{"compound": "CuNa2CsS2", "space_group": "I4/mmm", "method": "evGW0@r²SCAN", "calculated band-gap energy [eV]": 3.98}
{"compound": "ZnCd3Te2S2", "space_group": "Pmm2", "method": "r2SCAN meta-GGA", "calculated band-gap energy [eV]": 0.93}
{"compound": "Sr6SiGeO2", "space_group": "Imm2", "system": "at 1 GPa", "method": "HSE06 hybrid DFT", "calculated band-gap energy [eV]": 0.58}
{"compound": "FeCoScGe2", "space_group": "I-4m2", "system": "-2.25% biaxial strain in (001), no Poisson relaxation", "method": "HSE06 hybrid DFT", "calculated band-gap energy [eV]": 0.00}
{"compound": "InPtZr", "space_group": "F-43m", "method": "MS1", "calculated band-gap energy [eV]": 0.00}
{"compound": "alpha-quartz GeO2", "space_group": "P3121", "system": "-0.8% uniaxial strain along [1-100]", "method": "DFT-LDA", "calculated band-gap energy [eV]": 3.43, "experiment": "unstrained GeO2 (hexagonal, quartz type, P3121): band gap 6.6 eV"}
{"compound": "CrSiTe3", "space_group": "R-3", "method": "HSE06+D3(BJ)", "calculated band-gap energy [eV]": 0.90, "experiment": "band gap 0.4 eV (layered rhombohedral R-3, single crystal, 300 K, UV-visible absorption)"}
{"compound": "SrAg2Si2", "space_group": "I4/mmm", "method": "DFT (PBEsol)", "calculated band-gap energy [eV]": 0.00}
{"compound": "gamma-AlTi", "space_group": "P4/mmm", "system": "sheared by +1.2% between the [001] and [110] axes", "method": "HSE06 hybrid DFT", "calculated band-gap energy [eV]": 0.00, "experiment": "unstrained AlTi (phase not stated): band gap 0 eV (metallic, no gap)"}
{"compound": "MoTi3Si2", "space_group": "Fmm2", "system": "+2% strain along [010], no Poisson relaxation", "method": "r2SCAN meta-GGA", "calculated band-gap energy [eV]": 0.00}
{"compound": "Ta3NaCs2O9", "space_group": "P-3m1", "method": "DFT (PBEsol)", "calculated band-gap energy [eV]": 1.99}
{"compound": "SnCdS2", "space_group": "C2/m", "method": "HSE06 hybrid DFT", "calculated band-gap energy [eV]": 0.36}